Simulation summary

Q: What does DFT (PBEsol) give for rutile SnO2 (P42/mnm) (remark: without LO-TO splitting)?
A: The highest Γ-point phonon frequency is 733 1/cm.
Experimentally, it has a highest zone-centre phonon of 781 cm⁻¹ (Raman).

Task: estimate the PET-OMat-S (machine-learned potential) result for Cu2HgGeS2Te2 (Fmm2, no. 42) (+1.6% biaxial strain in (010), no Poisson relaxation) (remark: without LO-TO splitting).
Answer: highest Γ-point phonon frequency 281 1/cm

Q: What does DFT (PBEsol) give for Fe2Co3Ge (P-3m1) (-1% uniaxial strain along [0001]) (remark: without LO-TO splitting)?
A: The highest Γ-point phonon frequency is 277 1/cm.

Task: estimate the DFT (PBEsol) result for B20 CoSi (P213) (remark: without LO-TO splitting).
Answer: highest Γ-point phonon frequency 441 1/cm
In experiments on it, the highest zone-centre phonon is 420 cm⁻¹ (single crystal, infrared reflectivity).

Task: estimate the MACE-MPA-0 (machine-learned potential) result for CaCu4Tl (F-43m, no. 216) (remark: without LO-TO splitting).
Answer: highest Γ-point phonon frequency 216 1/cm

Task: estimate the HSE06 hybrid DFT result for Ir3Zn (P4/mmm, no. 123) (remark: without LO-TO splitting).
Answer: highest Γ-point phonon frequency 212 1/cm

Task: estimate the HSE06 hybrid DFT result for Lu5In (P4/mmm, no. 123) (remark: without LO-TO splitting).
Answer: highest Γ-point phonon frequency 124 1/cm

Task: estimate the rev-vdW-DF2 result for CaLiP (P63/mmc, no. 194) (remark: without LO-TO splitting).
Answer: highest Γ-point phonon frequency 468 1/cm

Task: estimate the DFT (PBEsol) result for Rb2VCl3F (Immm) (+2.4% uniaxial strain along [001], other dimensions held) (remark: not the ground state; without LO-TO splitting).
Answer: highest Γ-point phonon frequency 337 1/cm

Task: estimate the bond-order (force field) result for Cd3ZnTe4 (Amm2, no. 38) (remark: without LO-TO splitting).
Answer: highest Γ-point phonon frequency 223 1/cm

Q: What does rVV10 give for TiCl2 (R3m, no. 160) (remark: without LO-TO splitting)?
A: The highest Γ-point phonon frequency is 378 1/cm.

Q: What does r2SCAN meta-GGA give for AuAg3 (I4/mmm, no. 139) (remark: without LO-TO splitting)?
A: The highest Γ-point phonon frequency is 159 1/cm.

Q: What does r2SCAN+D4 give for AlSbO4 (P3121, no. 152) (fixed AlAsO4 cell) (remark: without LO-TO splitting)?
A: The highest Γ-point phonon frequency is 944 1/cm.

Task: estimate the MACE-MPA-0+D3(BJ) (machine-learned potential) result for LiSr2AgO4 (P4/mmm, no. 123) (remark: without LO-TO splitting).
Answer: highest Γ-point phonon frequency 550 1/cm

Task: estimate the DFT (PBEsol) result for GaZrCN (R3m, no. 160) (remark: without LO-TO splitting).
Answer: highest Γ-point phonon frequency 567 1/cm

Task: estimate the DFT (PBEsol) result for tetragonal TaNi3 (+2.4% biaxial strain in (100), no Poisson relaxation) (remark: without LO-TO splitting).
Answer: highest Γ-point phonon frequency 234 1/cm